Computed values

[r2SCAN+rVV10] BiSF (Pnma, no. 62): Raman shift of the most intense peak = 60 cm^-1, differential Raman cross-section per unit volume of the most intense peak above 50 cm⁻¹ = 5594.0 10⁻⁹ per cm and steradian, Raman efficiency summed over all non-longitudinal modes above 50 cm⁻¹ = 19015.1 10⁻⁹ per cm and steradian, integrated intensity of the dominant Raman line normalised to the sum over all lines above 50 cm⁻¹ (LO lines excluded) = 29 %, maximum zone-center phonon frequency without the nonanalytic correction = 327 cm^-1
[DFT (r2SCAN)] PdAsS (Pca2_1, no. 29): mean atomic volume = 17.9 Å³ per atom [observed: PdAsS (P213): volume = 17.56 Å³/atom (diffraction)]
[r2SCAN+rVV10] 2H-MoSeS (P63mc): formation energy = -0.86 eV/atom
[a calculation of effective masses (r2SCAN on HSE06+D3's structure, without spin-orbit coupling)] InTeI (Pnnm, no. 58): smallest principal effective mass of holes = 0.94 m_0, maximum eigenvalue of the hole effective-mass tensor = 1.33 m_0, vertical energy spacing from the valence band edge to the next band below = 0.10 eV, minimum energy separation to the next conduction band for states near the CBM = 0.48 eV, minimum energy spacing between the highest and second-highest valence bands near the band edge = 0.00 eV
[DFT (r2SCAN)] LiLaAg2P2 (P-3m1): calculated Eg (direct) = 1.17 eV
[DFT (PBEsol)] BaCdC4 (Fmmm, no. 69), wavelength: 450, thickness: 10: lowest plasma energy ħω_p over all polarisations = 2.01 eV, principal plasma energy ratio ħω_p,mid/ħω_p,max = 1, R(450 nm) = 41 %, localised surface plasmon Q factor (−ε1/ε2) for 450 nm light = 0.07, lightness in CIE L*a*b* colour space = 75, a* value = 0.00
[r2SCAN+rVV10] Sr7Tl6Br2 (Cmmm, no. 65): mass density = 6.69 g cm⁻³, decomposition energy (negative if stable) = 53 meV per atom, E_coh = 2.90 eV/atom, DOS at the Fermi level = 0.31 per eV per atom
[r2SCAN, for one domain at 0 K] Na2Sr2Ti4VSi2O16(PO4) (Pc, no. 7): absolute value of the piezoelectric charge constant d33 along the c axis = 1.2 pC/N
[r2SCAN, fully quasi-harmonic] NpS2 (Fm-3m, no. 225): mean linear thermal expansion coefficient at 300 K within the full quasi-harmonic approximation (r2SCAN) = 11.2 10⁻⁶/K
[GLLB-SC] NbSeS3 (P1): calculated offset of the lowest direct bandgap above the fundamental bandgap with the GLLB-SC functional = 0.42 eV
[DFT (r2SCAN)] MnIrAl2 (I4/mmm): mass density = 9.14 g cm⁻³, decomposition energy (negative if stable) = 29 meV per atom, E_coh = 5.10 eV/atom, DOS at the Fermi level = 0.31 per eV per atom
[r2SCAN+rVV10] Tl4Sn3Se5 (P-3m1, no. 164): mass density = 7.47 g cm⁻³, decomposition energy (negative if stable) = 23 meV per atom, E_coh = 3.21 eV/atom, DOS at the Fermi level = 0.01 per eV per atom
[hybrid DFT (HSE06)] Li3Sb (Fm-3m) (remark: without LO-TO splitting): highest-frequency Γ mode without LO–TO splitting = 340 cm^-1
[r2SCAN+rVV10, averaged at 300 K] Sr(OH)2 (P-3m1, no. 164): average hole effective mass = 2.00 m_0
[DFT (r2SCAN)] ZnAlPS (R3m): magnetic moment per atom = 0.00 μB/atom
[DFT (r2SCAN)] ordered Mg0.5Cd0.5S (P3m1, no. 156): calculated energy gap = 2.49 eV
[hybrid DFT (HSE06)] AgAuO2 (C2/m, no. 12): mean atomic volume = 15.8 Å³ per atom
[r2SCAN+D4] CuSe2Cl (P21/c): mass density = 4.52 g cm⁻³, decomposition energy (negative if stable) = -28 meV per atom
[r2SCAN+rVV10] NaBaIr4As4 (Cmmm, no. 65): mass density = 9.94 g cm⁻³, decomposition energy (negative if stable) = 3 meV per atom, E_coh = 5.18 eV/atom, DOS at the Fermi level = 0.27 per eV per atom
[DFT (PBEsol)] Ba2Sr2Ti3GeO12 (Pn-3m, no. 224): calculated energy gap = 2.21 eV
[DFT (r2SCAN)] LaPb2 (Cmmm, no. 65): mass density = 9.78 g cm⁻³, decomposition energy (negative if stable) = -2 meV per atom, E_coh = 3.85 eV/atom, DOS at the Fermi level = 0.58 per eV per atom
[r2SCAN+rVV10, averaged at 300 K] InSb2S4Cl (C2/m, no. 12): average hole effective mass = 1.31 m_0
[DFT (r2SCAN)] LiSnSb (F-43m, no. 216): mass density = 5.68 g cm⁻³, decomposition energy (negative if stable) = 131 meV per atom, E_coh = 2.67 eV/atom, DOS at the Fermi level = 0.08 per eV per atom
[r2SCAN+D4] TiS3 (P2_1/m, no. 11): mean atomic volume = 18.7 Å³ per atom [observed: volume = 18.12 Å³/atom (293 K, diffraction)]
[G0W0 with spin-orbit coupling] RbSbO2 (C2/c, no. 15): calculated energy gap = 4.16 eV
[r2SCAN+rVV10] CuSi2AsP2 (Cc, no. 9): conduction-band effective mass = 0.38 m_0
[r2SCAN+rVV10] CoPtCu2Au7O2 (P3m1, no. 156): free-carrier plasma frequency along the direction where it is highest = 7.15 eV, plasma frequency anisotropy (ωp,max − ωp,min) = 5.93 eV
[r2SCAN+rVV10] MgZrRu2 (Fm-3m, no. 225): mean absorption cross section per unit volume of a small sphere in water at wavelengths from 700 to 1350 nm = 3.5 μm² per μm³, mean absorption cross section per unit volume of a small sphere in water at wavelengths from 400 to 700 nm = 16.2 μm² per μm³
[DFT (r2SCAN)] Li2BaSiS4 (I-42m): calculated Eg (direct) = 3.12 eV
[r2SCAN+rVV10] Cs2BaHg2F4 (P-1): mean atomic volume = 27.1 Å³ per atom
[r2SCAN+rVV10] NaO2 (Pnnm): formation energy = -0.90 eV/atom [observed: NaO2 (cubic, Fm-3m): formation enthalpy = -260.7 kJ/mol, or -0.9007 eV/atom (298 K)]
[DFT (r2SCAN)] KB3N3F (P-6, no. 174): calculated energy gap = 5.22 eV